First-principles data

[r2SCAN] monoclinic ordered NiGe₀.₂₅Si₀.₇₅ in Pm: cell volume per atom = 12.2 Å3/atom
[PBE] Mn2ZnAl in P4/mmm, (110) surface, 5.8 Å film: specific surface energy = 1.71 J m-2
[PBE+D3(BJ)] monoclinic W₂Mo₂Se₃Te₅ in Pm, substitutional Bi on the Te site (Bi_Te) (site 3 of 5), site fraction 1/10: substitution energy = 1.05 eV
[revPBE] monoclinic SnSi₂Ge₃N₈ in Pm (remark: doubtful: it includes the strain energy of another functional's geometry): E_f = -0.03 eV atom⁻¹
[r2SCAN] rutile magnesium fluoride, (001) facet, 7.5 Å thick film: EA = 1.27 eV
[r2SCAN0] tetragonal Mg₃MnTe₄ in P4̄m2, substitutional Sb on the Mn site (Sb_Mn), site fraction 1/4 (remark: doubtful): theoretical width of the largest electronic gap close to EF = 1.808 eV
[PBEsol] rhombohedral ordered Sn₀.₁Si₀.₉ in R3m, substitutional As on the Sn site (As_Sn), site fraction 1/4: substitution energy = -0.27 eV
[PBEsol] B20 cobalt monosilicide in P2₁3, neutral Co vacancy (V_Co), 32-atom host supercell, Si-rich regime: formation enthalpy = 0.22 eV
[PBEsol] tetragonal Fe₂Co₃Ni₃ in P4̄m2: E_f = -0.04 eV atom⁻¹
[PBE] NaCl-type sodium iodide: cell volume per atom = 34.9 Å3/atom; vs experiment: volume = 33.90 Å³/atom (diffraction)
[PBE] cubic HfGe₂N₄ in Fd3̄m: E_f = -0.32 eV atom⁻¹
[PET-OMAD-S+D3(BJ) (machine-learned potential)] InGaAl4N6 in R3: E_f = -1.13 eV atom⁻¹
[PBE] PtS2, neutral Pt vacancy in a sheet, under +2% of biaxial strain in its plane, 36-atom cell: EA = 4.92 eV
[PET-OMat-S+D3(BJ) (machine-learned potential)] Ga2SeS in P3m1, neutral Ga-on-Se antisite (site 4 of 4), 48-atom cell, from the pure elements: formation enthalpy = 3.03 eV
[PBEsol] Cu2GaAlO4 in P-3m1: minimum optical phonon frequency ω_min at the Γ point (imaginary modes negative) = 60.93 cm-1, mean clamped-ion dielectric constant = 5.787, direction-averaged n(0) = 2.406, linear birefringence (e-ray index minus o-ray index) = -0.319
[PBEsol] HfCoNiSi2 in I-4m2: a = 3.688 Å, lattice parameter c = 9.630 Å